Calculated properties

compound & symmetry & system & theory & remark & result & experiment \\
\hline
TiSn$_3$S$_8$ & R-3m, #166 & - & PET-OMat-S (machine-learned potential) & - & K$_0$ 38 GPa & - \\
hexagonal-diamond germanium & P6$_3$/mmc, #194 & -2.4% biaxial strain in the (10-10) plane, other dimensions held & DFT-PBEsol & - & average nearest-neighbor distance 2.418 Å; minimum first-shell coordination distance d$_{min}$ of Ge 2.418 Å; distance from Ge to its farthest first-shell neighbor 2.430 Å & - \\
hexagonal gadolinium chloride & - & +2% uniaxial strain along [0001], other dimensions held & DFT-r2SCAN & - & maximum atom-resolved spin moment 6.767 Bohr magnetons & - \\
SnSi$_2$Ge$_3$ & Cc, #9 & - & PET-OMAD-S (machine-learned potential) & - & formation enthalpy 0.04 eV atom⁻¹ & - \\
Cs$_2$PNO$_6$ & Pm, #6 & +1% biaxial strain in the (100) plane & WC & - & m$_e$* 1.09 mₑ & - \\
TiHf$_2$CN$_2$ & P-3m1, #164 & - & DFT-PBEsol & - & formation enthalpy -1.64 eV atom⁻¹ & - \\
ordered PtSe$_{1.75}$Te$_{0.25}$ & Cm, #8 & - & optB88-vdW & doubtful: it relaxed to a cell whose proportions differ from the given one's by over 8% & V/N 22.9 Å3/atom & - \\
B3 magnesium telluride & - & - & DFT-PBEsol & - & calculated band gap 2.36 eV & band gap 3.4 eV (zincblende, direct, low temperature) \\
alpha-lead(II) oxide & - & - & HSE06@PBE & - & calculated lowest direct band-gap energy E$_{dir}$ 3.237 eV & smallest direct gap 2.84 eV (300 K, optical absorption) \\
Si$_8$C$_7$Ge & Pm, #6 & +2.4% uniaxial strain along [001], other dimensions held & DFT-r2SCAN & doubtful & strain energy E$_s$ 8.657 meV per atom & - \\
NbMoN$_2$ & P3m1, #156 & at 2 GPa & DFT-PBEsol & - & density of states within about 0.2 eV of the Fermi energy 0.605 states/eV per atom & - \\
cubic CaVO$_3$ & - & at 6 GPa & DFT-PBE & doubtful & maximum atom-resolved spin moment 0.301 Bohr magnetons & - \\
SiGe & P-3m1 & - & DFT-PBE & - & a-axis length 3.952 Å; c lattice constant 19.58 Å; theoretical density 3.789 g/cc; average nearest-neighbor distance 2.423 Å; minimum first-shell coordination distance d$_{min}$ of Si 2.404 Å; distance from Si to its farthest first-shell neighbor 2.450 Å & - \\
LuGa2AlO6 & R3 & - & MS2 & - & m$_e$* 0.31 mₑ & - \\
ordered InTe$_{0.25}$Se$_{0.25}$S$_{0.5}$ & P3m1, #156 & - & PBEsol0 & - & calculated lowest direct band-gap energy E$_{dir}$ 1.080 eV & - \\
Th$_2$CoAu$_3$ & P-6m2, #187 & - & MACE-MPA-0 (machine-learned potential) & - & V/N 22.2 Å3/atom & - \\
aluminum nitride & - & - & DFT-PBE & - & theoretical density 3.201 g/cc; average nearest-neighbor distance 1.902 Å; a-axis length 3.129 Å; c lattice constant 5.016 Å; avg. NN distance at the N site (4 neighbors) 1.905 Å & density 3.25 g/cm³ (wurtzite, 300 K), a = 3.111, c = 4.978 Å (wurtzite, bulk macrocrystals) \\
Pt$_3$PdGeSi$_3$ & Pm, #6 & -0.8% biaxial strain in the (001) plane & DFT-PBE & - & a-axis length 5.635 Å; unit-cell parameter b 3.609 Å; c lattice constant 6.120 Å; theoretical density 11.32 g/cc; average nearest-neighbor distance 2.452 Å; minimum first-shell coordination distance d$_{min}$ of Si 2.425 Å & - \\
WMoIrAg & Pmm2, #25 & +1.6% uniaxial strain along [100] & DFT (LDA) & - & V/N 15.0 Å3/atom & - \\
Sn$_2$BiSb$_3$Te$_8$ & Cm, #8 & - & HSE06@PBE & doubtful: the step to a band edge, which was taken from another method's bands, may not hold here & calculated band gap 0.29 eV & - \\
cupric oxide & P4$_2$/mmc, #131 & - & PBEsol+D3(BJ) & - & density of states within about 0.2 eV of the Fermi energy 0.551 states/eV per atom; mean Fermi velocity ⟨v$_F$⟩ 3.026 10⁵ m/s & - \\
Rb$_2$SeCl$_3$I$_3$ & R3m, #160 & at 2 GPa & DFT-PBEsol & - & V/N 31.0 Å3/atom & - \\
OsRh$_3$B$_8$ & Amm2, #38 & -0.8% biaxial strain in the (001) plane & DFT-r2SCAN & - & density of states within about 0.4 eV of the Fermi energy 0.388 states/eV per atom & - \\
Ni$_2$MnIn & Fm-3m, #225 & - & DFT-PBE & - & net magnetization 1.07 μ_B/atom & saturation moment per atom 1.11 μB (L21, spontaneous magnetisation at 4.2 or 5 K) \\